Comparing methods with experiment: lattice constant c

### MgCr2O4 (I41/amd)
| source | value | notes |
|---|---|---|
| PBE | 8.264 Å | calculated |
| r2SCAN | 8.258 Å | calculated |
| PBEsol | 8.106 Å | calculated |
| PBE+U | 8.424 Å | calculated |
| lab | 8.317 Å | diffraction |
| lab | 8.315 Å | 5.7 K, synchrotron X-ray powder diffraction |
| lab | 8.321 Å | 10 K, high-resolution neutron powder diffraction |

### corundum-type Mn2O3 (R-3c)
| source | value | notes |
|---|---|---|
| PBE | 13.99 Å | calculated |
| r2SCAN | 13.77 Å | calculated |
| lab | 14.12 Å | corundum |

### EuCo2Ge2 (I4/mmm)
| source | value | notes |
|---|---|---|
| PBE | 10.45 Å | calculated |
| PBEsol | 10.28 Å | calculated |
| lab | 10.46 Å | CeAl2Ga2 type |
| lab | 10.47 Å | ThCr2Si2-type tetragonal, 300 K, powder x-ray diffraction |

### NaCuO (I4/mmm)
| source | value | notes |
|---|---|---|
| PBE | 4.746 Å | calculated |
| r2SCAN | 4.651 Å | calculated |
| PBEsol | 4.69 Å | calculated |
| lab | 4.666 Å | diffraction |
| lab | 4.67 Å | diffraction |